With r2SCAN0, we obtain for YScIn2N4 (P2/m, No. 10) a calculated band-gap energy of 3.84 eV.

Calculations on vanadium disilicide (Fddd, No. 70) with SevenNet-l3i5 (machine-learned potential) yield a V/N of 12.7 A^3/atom. In experiments on VSi2 (P6422), the volume is 12.82 Å³/atom (diffraction).

Calculations on ordered Cd0.5Hg0.25Zn0.25S (Amm2, No. 38) with PET-OMAD-S (machine-learned potential) yield a V/N of 23.4 A^3/atom.

Calculations on Zn2SnS4 (I-4, No. 82) (constrained to the Zn2SnSe4 lattice) with SevenNet-l3i5+D3(BJ) (machine-learned potential) (remark: without LO-TO splitting) yield an ω_max(Γ) of 308 cm^-1.

With HSE06, we obtain for ordered RbCd0.5Zn0.5F3 (Fm-3m, No. 225) an a of 8.571 Å, a crystal density of 4.881 g cm⁻³, an average nearest-neighbor distance of 2.266 Å and an average distance d_avg from Rb to the 12 nearest atoms of 3.032 Å.

Calculations on Mg3PCl3 (Pm-3m) with TPSSh yield a calculated lowest direct band-gap energy E_dir of 3.227 eV.

With PBEsol, we obtain for polonium(IV) oxide (Fm-3m, No. 225) (+2% equibiaxial strain in (001)) (remark: without LO-TO splitting) an ω_max(Γ) of 456 cm^-1.

Calculations on ordered Rb0.5Na0.5ZnSb (P-3m1, No. 164) with PBEsol yield a formation energy of -0.32 eV per atom.

Calculations on HfTiMnIr (P4mm, No. 99) with r2SCAN yield a min. optical phonon freq. at Γ (imag. as negative) of 119.8 cm^-1.

Calculations on CaMg5As4 (P-3m1, No. 164) (-3% equibiaxial strain in (10-10)) with PBEsol yield a min. optical phonon freq. at Γ (imag. as negative) of 69.58 cm^-1.

With PET-OMAD-S (machine-learned potential), we obtain for Cu2Al (P21/m, No. 11) a min. optical phonon freq. at Γ (imag. as negative) of 56.26 cm^-1.

Calculations on ordered Ca2Ta0.5Nb0.5N3 (C2, No. 5) with PET-OMat-S (machine-learned potential) yield a G_Hill of 52.90 GPa, an E_VRH of 138.1 GPa, a VRH Poisson's ratio of 0.305, a polycrystalline longitudinal sound velocity of 6.414 km s⁻¹, a transverse wave speed cT in a polycrystalline solid of 3.396 km s⁻¹ and a Debye temperature ΘD from the average sound velocity of 451.9 K.